r2SCAN run on Ge2N2O (Cmc2_1), +2% strain applied along the [010] axis finished: lowest ω_opt(Γ) (< 0 if imaginary) = 143.9 cm-1, ε∞ (isotropic average) = 3.832, directionally averaged long-wavelength refractive index = 1.958 [experiment: Ge2N2O (phase not stated): refractive index = 1.8 (film, GeO2 layer nitrided by long ammonia anneal)]
r2SCAN+rVV10 run on MoO3-II (P2_1/m) finished: lattice constant a = 3.906 Å, cell parameter along the b axis = 3.677 Å, lattice parameter c = 7.074 Å, crystal density = 4.840 g/cm^3, mean nearest-neighbour distance = 1.755 Å, β angle of the conventional unit cell = 103.6 degrees [experiment: a = 3.954, b = 3.687, c = 7.095 Å (on the paper's own axes); MoO3 (molybdite, Pnma): density = 4.72 g/cm³ (calculated from X-ray cell)]